At the r²SCAN+rVV10 level, Cs2MgNiCl6 [P-3m1] shows a max. atomic moment of 1.60 μ_B, a net magnetization of 0.00 T and an E(lowest non-FM order) − E(FM) of -1 meV per magnetic atom.

At the r2SCAN level, Sc3Mn2Co4Sb5 [P-4] shows a theoretical density of 6.74 g/cm3, an E_hull (compound itself excluded from the hull) of 108 meV atom⁻¹, a crystal binding energy relative to isolated atoms of 4.05 eV atom⁻¹ and a DOS at EF of 0.52 per eV per atom.

At the r2SCAN level, CaAu2Sn2 [P4/nmm] shows a formation energy per atom of -0.50 eV atom⁻¹.

According to r2SCAN, NaPt4As2 [Cmmm] has a cell volume per atom of 19.0 Å³/atom.

According to r2SCAN, Ca4MnS5 [P4/nmm] has a formation energy per atom of -2.14 eV atom⁻¹.

At the HSE06 level, Ba2TaMoO6 [P4/mmm] shows a max. atomic moment of 1.46 μ_B, a net magnetization of 0.00 T and an E(lowest non-FM order) − E(FM) of -301 meV per magnetic atom.

According to r²SCAN+U+V (U and V by linear response), Mn2Fe3F15 [C2] (element: Mn) has a highest r2SCAN+U+V on-site magnetic moment of 4.09 μ_B.

According to r2SCAN, Zr5TiNi3 [Fmmm] has a net magnetization of 0.04 μB per atom.

At the r²SCAN+U+rVV10 level, Cu2MnBr4 [I-42m] shows a theoretical density of 4.71 g/cm3 and an E_hull (compound itself excluded from the hull) of 65 meV atom⁻¹.

According to r2SCAN, TlCrSe2 [P6_3/mmc] (remark: the magnetic order is undecided) has a max. atomic moment of 2.99 μ_B, a net magnetization of 0.37 T, an absolute spin polarisation at the Fermi level of 80 % and an E(lowest non-FM order) − E(FM) of 2.1 meV per magnetic atom.

At the r2SCAN level, Rb2AgO2 [Immm] shows a max. atomic moment of 0.32 μ_B, a net magnetization of 0.00 T and an E(lowest non-FM order) − E(FM) of -17 meV per magnetic atom.

At the r2SCAN level, KMnFeS3 [C222_1] shows a net magnetization of 1.67 μB per atom.

At the PBE level, ZnBeS2 [Pmc2_1] shows a theoretical density of 3.35 g/cm3, an E_hull (compound itself excluded from the hull) of 28 meV atom⁻¹ and a crystal binding energy relative to isolated atoms of 3.66 eV atom⁻¹.

According to r²SCAN+rVV10, RbCoO2 [Ima2] has a max. atomic moment of 2.53 μ_B, a net magnetization of 0.00 T and an E(lowest non-FM order) − E(FM) of -251.4 meV per magnetic atom.

Experiment gives Rb2O (Fm-3m) a volume of 25.52 Å³/atom (diffraction). According to r²SCAN+rVV10, Rb2O [P2_1/c] has a cell volume per atom of 24.9 Å³/atom.

Experiment gives NaAsS2 (P21/c) a volume of 23.13 Å³/atom (diffraction). At the r2SCAN level, NaAsS2 [P2_1/c] shows a cell volume per atom of 23.6 Å³/atom.

At the r2SCAN level, Ba2Ca(PO4)2 [C2/m] shows a calculated smallest direct band-gap energy Eg,dir of 5.76 eV.

At the r²SCAN+U level, Ba6Mo3O11 [Immm] shows a cell volume per atom of 16.6 Å³/atom.

At the r2SCAN level, HfBe2C2 [P-3m1] shows a modulus of rigidity (G) of 216.1 GPa and a Young's modulus E of 490 GPa.

At the r2SCAN level, Pr2MoC2 [P42/mnm] (remark: 4f levels left out) shows a calculated VBM–CBM gap of 0.00 eV.

At the HSE06 level, MgCdO2 [P4/mmm] shows a calculated VBM–CBM gap of 1.90 eV.

According to r²SCAN+rVV10, BeP2O6 [C2/m] has a theoretical density of 2.01 g/cm3, an E_hull (compound itself excluded from the hull) of 39 meV atom⁻¹ and a crystal binding energy relative to isolated atoms of 5.62 eV atom⁻¹.

At the r²SCAN+U level, NaAgCuFeO4 [P3m1] shows a net magnetization of 0.38 μB per atom.

At the PBE level, MnCuSb [F-43m] shows a cell volume per atom of 18.8 Å³/atom.